Calculated properties

Calculations on tetragonal Sr4ZnIn in P4/mmm, no. 123 (uniaxial [001] strain of -1.2%) with hybrid DFT (HSE06) yield a volume of 39.8 Å³ per atom.

With hybrid DFT (HSE06), we obtain for orthorhombic MgZr3 in Fmmm, no. 69 a volume of 22.5 Å³ per atom.

With PET-OMAD-S (machine-learned potential), we obtain for Nb2Co in I4/mcm a volume of 15.1 Å³ per atom.

Calculations on orthorhombic strontium hafnate (SrHfO3) in Cmcm, no. 63 with mBEEF yield a volume of 13.5 Å³ per atom.

With r2SCAN+D3(BJ), we obtain for tetragonal Ti2HfNbRu4 in P4/mmm, no. 123 a volume of 15.2 Å³ per atom.

Calculations on tetragonal CaMg2Pt3 in P4/mmm, no. 123 with HSE12 yield a volume of 16.9 Å³ per atom.

With PET-OMat-S (machine-learned potential), we obtain for monoclinic AgCuAl in Cc, no. 9 a volume of 14.8 Å³ per atom.

Calculations on orthorhombic Sc4GaAs5 in Imm2, no. 44 with PET-OMat-S (machine-learned potential) yield a volume of 27.7 Å³ per atom.

Calculations on Li2YO6I in R-3 (at 8 GPa) with DFT (r2SCAN) yield a volume of 10.9 Å³ per atom.

With DFT (r2SCAN), we obtain for orthorhombic Ba2PtCuSb2 in Amm2, no. 38 a volume of 29.7 Å³ per atom.

Calculations on RuCoNiAl3 in P4mm with SOGGA11 yield a volume of 12.8 Å³ per atom.

With MACE-MPA-0 (machine-learned potential), we obtain for orthorhombic chromium tetraboride (CrB4) in Immm, no. 71 (uniaxial [100] strain of -0.8%) a volume of 7.5 Å³ per atom. In experiments on unstrained CrB4 (Immm), the volume is 7.48 Å³/atom (293 K, diffraction).

Calculations on tetragonal VW2 in I4/mmm, no. 139 with DFT (r2SCAN) yield a volume of 14.9 Å³ per atom.

With PBEsol+D3, we obtain for trigonal MgCd2Se3 in P-3m1, no. 164 a volume of 21.4 Å³ per atom.

Calculations on hexagonal HgScAu2Si2 in P-6m2, no. 187 with hybrid DFT (HSE06) yield a volume of 18.3 Å³ per atom.

With rVV10, we obtain for orthorhombic CdSn3O4 in Amm2, no. 38 a volume of 18.3 Å³ per atom.

With r2SCAN-L, we obtain for trigonal TiAl2Si2 in P-3m1, no. 164 a volume of 16.8 Å³ per atom.

Calculations on orthorhombic ordered In0.2Ga0.4Al0.4As in Imm2, no. 44 with DFT (LDA) yield a volume of 23.2 Å³ per atom.

Calculations on orthorhombic HfIrCu in Cmcm, no. 63 ((010) in-plane biaxial strain of +1.6%) with AM05 yield a volume of 15.9 Å³ per atom.

With rVV10, we obtain for monoclinic PS in C2/c, no. 15 a volume of 23.4 Å³ per atom. As measured, it has a volume of 23.57 Å³/atom (diffraction).

With DFT (r2SCAN), we obtain for orthorhombic ordered Mo0.25W0.75 in Immm, no. 71 a volume of 15.8 Å³ per atom.

With DFT (PBEsol), we obtain for cubic ordered HfAuIn0.25Ga0.75 in P-43m, no. 215 (P = 4 GPa) a volume of 19.7 Å³ per atom.

Calculations on trigonal SrZrSO6 in P312, no. 149 with DFT (LDA) yield a volume of 12.6 Å³ per atom.

With HISS, we obtain for tetragonal silver iron sulfide (AgFeS2) in I-4, no. 82 a volume of 21.4 Å³ per atom. In the lab, AgFeS2 (I-42d) shows a volume of 20.04 Å³/atom (diffraction).

Calculations on tetragonal Co2NiPt2Cu in I4/mmm, no. 139 with PET-OMat-S (machine-learned potential) yield a volume of 12.8 Å³ per atom.

With PET-OMat-S+D3(BJ) (machine-learned potential), we obtain for cubic Sr6ZrO8 in Fm-3m, no. 225 (P = 8 GPa) a volume of 16.1 Å³ per atom.

Calculations on orthorhombic TaVMn in Imma, no. 74 with hybrid DFT (HSE06) yield a volume of 13.8 Å³ per atom.

Calculations on VCo2Al in Fm-3m with DFT (r2SCAN) yield a volume of 11.7 Å³ per atom.

Calculations on L12 TiCo3 in Pm-3m, no. 221 ((110) in-plane biaxial strain of -1.2%) with MS-B86bl (remark: doubtful) yield a volume of 11.4 Å³ per atom. Experimentally, unstrained TiCo3 (Pm-3m) has a volume of 11.80 Å³/atom (diffraction).

Calculations on Si3GeSn2 in Imm2 with hybrid DFT (HSE06) yield a volume of 25.1 Å³ per atom.

Calculations on rhombohedral KScSTe in R3m, no. 160 with optB88-vdW yield a volume of 27.3 Å³ per atom.

With DFT (PBEsol), we obtain for trigonal ordered In0.5Al1.5NAs in P3m1, no. 156 a volume of 17.4 Å³ per atom.